Measurements on Al2O3 (C2/m) find a = 11.795, b = 2.91, c = 5.621 Å (powder, diffraction structure refinement, on the paper's own axes). Measurements on unstrained Al2O3 (θ, C2/m) find a density of 3.69 g/cm³. DFT-r2SCAN predicts that theta-Al2O3 (+2.4% [100] uniaxial strain) has a lattice constant a of 12.08 Å, a cell length b of 2.892 Å, a c of 5.580 Å, a density ρ of 3.582 g cm⁻³, an average nearest-neighbor distance ⟨dNN⟩ of 1.786 Å and a shortest Al nearest-neighbour distance of 1.753 Å.

DFT-HSE06 predicts that the Ti-Ni-Ag compound Ti2NiAg [Fm-3m] has a theoretical bandgap of 0.00 eV.

DFT-r2SCAN gives Ga3AsSb2 [Pmm2] a lattice constant a of 4.234 Å, a cell length b of 12.70 Å, a c of 5.961 Å, a density ρ of 5.466 g cm⁻³ and an average nearest-neighbor distance ⟨dNN⟩ of 2.548 Å.

HISS gives the lead titanium fluoride PbTiF6 [Fm-3m] (-1.5% [001] uniaxial strain) a theoretical bandgap of 5.89 eV.

DFT-r2SCAN predicts that Ga3AlSbAs3 [Amm2] (remark: doubtful: the gap is so narrow that the bands may be inverted) has a hole eff. mass (directional harmonic avg.) of 0.093 m₀.

rVV10 gives Pt5Se6Te4 [P3m1] (+2.25% [11-20] uniaxial strain) a lowest optical phonon frequency at Γ (imaginary shown as negative) of 19.71 cm⁻¹.

DFT-PBEsol gives Y2SnSe4 [C2/m] a cell volume per atom of 28.7 Å3/atom.

Experiment gives unstrained CuAlSe2 (I-42d) a volume of 21.54 Å³/atom (diffraction). DFT-HSE06 gives the copper aluminum selenide CuAlSe2 [P4_2/m] (ε_biax = +1.5% in the (001) plane) a cell volume per atom of 29.6 Å3/atom.

rev-vdW-DF2 predicts that alpha-AuO2F6 (pressure: 3 GPa) has a magnetic moment per atom of 0.11 μB per atom.

PBEsol0 gives KBrCl2 [R-3m] ([1-100]–[0001] shear strain: +3%) a theoretical lowest direct bandgap of 4.843 eV, an E(ε) − E(0) of 0.043 meV atom⁻¹ and a shear stress τ of 0.012 GPa.

rev-vdW-DF2 gives AuGeTe4 [C2/m] a formation energy from the elements of -0.03 eV/atom.

DFT-PBEsol predicts that the potassium gold iodide K3Au2I [P4/mmm] has a bulk modulus K of 17 GPa.

DFT-r2SCAN gives Cs2SiCl5Br [I4mm] (on the lattice of Cs2GeCl5Br) a theoretical lowest direct bandgap of 3.350 eV.

DFT-PBEsol predicts that Cs2SeI4 [I4/mmm] (ε_biax = +1.2% in the (001) plane) has a cell volume per atom of 50.1 Å3/atom.

rMS-RPBEl gives In2Ga2PSb3 [P3m1] (remark: doubtful: the cell isn't fully relaxed) a formation energy from the elements of -0.12 eV/atom.

DFT-r2SCAN predicts that Sr4Au4As3P [Imm2] (-0.5% biaxial strain in the (001) plane) has an E(ε) − E(0) of 0.288 meV atom⁻¹ and a mean in-plane normal stress in the tension-positive convention of -0.358 GPa.